First-principles data

At the r2SCAN level, Pt5 Th1 (P6/mmm) shows an electronic density of states near the Fermi level (within about 0.2 eV) of 0.709 states/eV per atom.

At the PBE level, CoNi2Ru (Cmmm) shows a volume per atom of 11.8 A^3/atom.

At the PBE level, Fe2 Mn1 Ni9 (P-3m1) shows a total magnetic moment per atom of 1.21 Bohr magnetons per atom.

According to RPBE, Ge2 Pt5 Ru1 Si1 (Pm) has a calculated VBM–CBM gap of 0.00 eV.

At the MACE-MPA-0 (machine-learned potential) level, Bi1 Nb1 O6 Sr2 (P4/mmm) (remark: without LO-TO splitting) shows a top zone-centre optical mode of 681 cm⁻¹.

At the Stillinger-Weber (force field) level, zinc-blende GaN (F-43m) (remark: without LO-TO splitting) shows a top zone-centre optical mode of 867 cm⁻¹. In experiments on it, the highest zone-centre phonon is 552 cm⁻¹.

At the PBEsol level, Mo2N (R-3m) (-0.75% uniaxial strain along [0001]) shows an average transverse strain of 0.254 %.

At the LDA level, S1 Se1 W1 (R3m) shows a volume per atom of 18.3 A^3/atom.

At the SevenNet-l3i5+D3(BJ) (machine-learned potential) level, F2 Hf1 I2 (Cmmm) (+0.8% uniaxial strain along [100]) shows a volume per atom of 31.4 A^3/atom.

According to HSE06, Ca3 I3 P1 (Pm-3m) has a calculated VBM–CBM gap of 2.17 eV.

According to HSE06, a sheet of ScSb3Te6 (remark: doubtful) has an electron affinity of 4.37 eV.

At the PBE level, grattarolaite (Fe3PO7) (-0.75% biaxial strain in the (0001) plane) (remark: not the ground state) shows a highest spin magnetic moment among all atomic sites of 3.957 Bohr magnetons. In experiments on unstrained Fe3PO7 (rhombohedral, non-centrosymmetric, R3m), the ordered moment is 4.3 μB (powder, for Fe).

At the PBE level, Pd1 Pt1 Si1 (P-62m) shows an enthalpy of formation of -0.71 eV atom⁻¹.

According to PET-OMat-S (machine-learned potential), Al5 Bi1 Sb4 (R3m) has an incompressibility of 46 GPa.

According to LDA, Ge1 Pb1 (F-43m) (remark: without LO-TO splitting) has a top zone-centre optical mode of 189 cm⁻¹.

At the GW (G0W0 from PBE) level, Al4PAs3 (Pmm2) shows a calculated VBM–CBM gap of 1.95 eV.

At the GW (G0W0 from PBE) level, B2 N1 P1 (R3m) shows a calculated minimum direct energy gap of 2.378 eV.

According to PET-OMAD-S (machine-learned potential), Al3AsSb2 (P3m1) (-1% biaxial strain in the (10-10) plane) has a volume per atom of 26.6 A^3/atom.

According to PET-OMAD-S (machine-learned potential), Co2 In1 Sb1 (C2/m) (-1.5% biaxial strain in the (100) plane) has a volume per atom of 15.7 A^3/atom.

At the AM05 level, cubic indium(III) nitride shows a volume per atom of 15.9 A^3/atom. Experimentally, InN (P63mc) has a volume of 15.39 Å³/atom (diffraction).

According to PET-OMat-S (machine-learned potential), Fe1 La2 Ru1 Si2 (P-4m2) has a volume per atom of 21.1 A^3/atom.

At the PBE level, Co1 Mn1 O6 Sn2 (R3) (+3% biaxial strain in the (0001) plane, other dimensions held) (remark: not the ground state) shows a calculated VBM–CBM gap of 0.00 eV.

According to PBE+D3(BJ), Mo2 S1 Se2 Te1 (P3m1) has a lowest zone-center optical phonon frequency (negative if imaginary) of 31.26 cm⁻¹.

At the PBE level, ordered Cd0.5Zn0.5Te (Pmm2) shows a volume per atom of 32.8 A^3/atom.

According to HSE06@PBE, Cd4 Pb2 Se3 Te3 (P3m1) has a calculated VBM–CBM gap of 1.10 eV.

At the PBE+D3(BJ) level, ordered In0.5Ga0.5Se (P-3m1) shows an effective mass of electrons of 0.08 mₑ.

At the r2SCAN level, Ca1 O6 Sr1 Ti1 Zr1 (I-4) shows a volume per atom of 12.5 A^3/atom.

At the PBE level, a 2D sheet of BiCl3 (bismuth trichloride) (-0.8% uniaxial strain in its plane, at right angles to a shortest lattice vector) shows an effective mass of electrons of 0.79 mₑ.

According to LDA, W4GaSe8 (F-43m) has a calculated VBM–CBM gap of 0.00 eV.

At the optB88-vdW level, MgCN2 (magnesium carbodiimide) (R-3m) shows a volume per atom of 11.1 A^3/atom.

At the PBEsol level, Co3 Cu4 (R-3m) shows an electronic density of states near the Fermi level (within about 0.2 eV) of 0.932 states/eV per atom, a spin polarization near E_F of -62.96 % and a highest spin magnetic moment among all atomic sites of 1.584 Bohr magnetons.

At the PBE level, Ta2O5 (Cmmm) (+0.5% biaxial strain in the (100) plane) shows a calculated VBM–CBM gap of 2.25 eV. Measurements on Ta2O5 (phase not stated) find a band gap of 4.0 eV (n-type).